{"formula": "MoWO6", "sg": "P4cc", "case": "-0.75% (001) biaxial strain", "xc": "r²SCAN", "a [Å]": 5.159, "lattice parameter c [Å]": 8.065, "D_calc [g/cc]": 5.815, "avg. NN distance r_NN [Å]": 1.810, "distance from molybdenum to the closest atom in its first coordination shell [Å]": 1.706, "longest Mo bond length in the first coordination shell [Å]": 1.892}
{"formula": "Ti3HfSi4", "sg": "Pmmm", "case": "under uniaxial strain of +2% in the [010] direction", "xc": "GGA-PBEsol", "a [Å]": 3.654, "cell parameter along the b axis [Å]": 4.319, "lattice parameter c [Å]": 7.585, "D_calc [g/cc]": 6.027, "avg. NN distance r_NN [Å]": 2.614, "distance from silicon to the closest atom in its first coordination shell [Å]": 2.582}
{"formula": "MgCu2SnTe4", "sg": "I-4", "xc": "GGA-PBEsol", "a [Å]": 6.161, "lattice parameter c [Å]": 12.32, "D_calc [g/cc]": 5.542, "avg. NN distance r_NN [Å]": 2.609, "distance from tin to the closest atom in its first coordination shell [Å]": 2.809, "longest Sn bond length in the first coordination shell [Å]": 2.809}
{"formula": "MnCd4Se5", "sg": "R3m", "case": "under 2 GPa pressure", "xc": "GGA-PBEsol", "a [Å]": 4.228, "lattice parameter c [Å]": 51.42, "D_calc [g/cc]": 5.630, "avg. NN distance r_NN [Å]": 2.567}
{"formula": "In3GaZn2O8", "sg": "R-3m", "case": "+1.2% (0001) biaxial strain", "xc": "r²SCAN", "a [Å]": 6.326, "lattice parameter c [Å]": 14.98, "D_calc [g/cc]": 6.456, "avg. NN distance r_NN [Å]": 2.050, "distance from zinc to the closest atom in its first coordination shell [Å]": 1.965, "longest Zn bond length in the first coordination shell [Å]": 2.065}
{"formula": "Ge8S2Se5Te", "sg": "Pm", "case": "under uniaxial strain of -2% in the [100] direction", "xc": "rev-vdW-DF2", "a [Å]": 8.582, "cell parameter along the b axis [Å]": 3.924, "lattice parameter c [Å]": 11.13, "D_calc [g/cc]": 5.174, "avg. NN distance r_NN [Å]": 2.550, "distance from tellurium to the closest atom in its first coordination shell [Å]": 2.765}
{"formula": "hexagonal dicobalt germanide", "sg": "P6_3/mmc", "case": "under 20 GPa pressure", "xc": "r²SCAN", "a [Å]": 3.869, "lattice parameter c [Å]": 4.800, "D_calc [g/cc]": 10.16, "avg. NN distance r_NN [Å]": 2.289, "distance from germanium to the closest atom in its first coordination shell [Å]": 2.234, "longest Ge bond length in the first coordination shell [Å]": 2.536, "observed": "Co2Ge (P63/mmc) at ambient pressure: a = 3.914, c = 5.004 Å (X-ray diffraction); Co2Ge (hexagonal, P63/mmc) at ambient pressure: density = 8.91 g/cm³"}
{"formula": "Al5CuNiPt2", "sg": "P3m1", "case": "under uniaxial strain of +1.5% in the [0001] direction", "xc": "GGA-PBEsol", "a [Å]": 4.022, "lattice parameter c [Å]": 10.41, "D_calc [g/cc]": 7.374, "avg. NN distance r_NN [Å]": 2.468, "distance from nickel to the closest atom in its first coordination shell [Å]": 2.397, "longest Ni bond length in the first coordination shell [Å]": 2.979}
{"formula": "Mo6Cu7", "sg": "R-3m", "case": "+2% biaxial strain in the (0001) plane", "xc": "GGA-PBEsol", "a [Å]": 4.869, "lattice parameter c [Å]": 25.35, "D_calc [g/cc]": 9.765, "avg. NN distance r_NN [Å]": 2.464, "distance from molybdenum to the closest atom in its first coordination shell [Å]": 2.355, "longest Mo bond length in the first coordination shell [Å]": 3.054}
{"formula": "AlTa3ZrC5", "sg": "R3m", "case": "under uniaxial strain of -2.25% in the [0001] direction", "xc": "DFT-LDA", "a [Å]": 3.153, "lattice parameter c [Å]": 37.46, "D_calc [g/cc]": 11.14, "avg. NN distance r_NN [Å]": 2.196, "distance from tantalum to the closest atom in its first coordination shell [Å]": 2.185, "longest Ta bond length in the first coordination shell [Å]": 2.209}
{"formula": "AlBN2", "sg": "R32", "xc": "rev-vdW-DF2", "a [Å]": 4.866, "lattice parameter c [Å]": 19.42, "D_calc [g/cc]": 2.469, "avg. NN distance r_NN [Å]": 1.556}
{"formula": "ZrHfCSe", "sg": "R3m", "case": "+1.2% (0001) biaxial strain", "xc": "GGA-PBEsol", "a [Å]": 3.475, "lattice parameter c [Å]": 18.55, "D_calc [g/cc]": 9.262, "avg. NN distance r_NN [Å]": 2.423, "distance from selenium to the closest atom in its first coordination shell [Å]": 2.772, "longest Se bond length in the first coordination shell [Å]": 2.807}